Tl2HgGeTe4 (I-42m): calculated and measured properties

Lattice constant c. In the lab it is 7.068 Å. Calculations give 7.181 Å with HSE06 and 7.187 Å with r2SCAN.

Volume. Measurements give 30.85 Å³/atom (175 K, diffraction). Calculations give 32.87 Å³/atom with r2SCAN, 31.56 Å³/atom with r2SCAN+rVV10, 33.77 Å³/atom with MACE-MPA-0 (machine-learned potential), 30.2 Å³/atom with PBEsol, 30.21 Å³/atom with PET-OMAD-S (machine-learned potential) and 32.92 Å³/atom with HSE06.

Lattice constant a. Experiment gives 8.357 Å (tetragonal). Calculations give 8.554 Å with r2SCAN and 8.565 Å with HSE06.